Simulation summary

- rhombohedral YSc2GaN4 [R3m, rhombohedral], on the lattice of YSc2InN4: HSE06+D3(BJ) theoretical lowest direct band-gap energy E_dir 2.651 eV
- cubic MoGa [P213, cubic]: PET-MAD-S 1.6 (machine-learned potential) cell volume per atom 15 A^3/atom
- Bi3SbSe6, nanosheet, +2% uniaxial strain in its plane, at right angles to a shortest lattice vector: DFT-PBE electron affinity 4.9 eV
- beta-Si3N4 [P63/m, hexagonal], started as P63/m: PET-OMat-S+D3(BJ) (machine-learned potential) heat of formation -1.3 eV/atom [experiment: formation enthalpy = -1.226 eV/atom (powder, 298.15 K, fluorine combustion calorimetry)]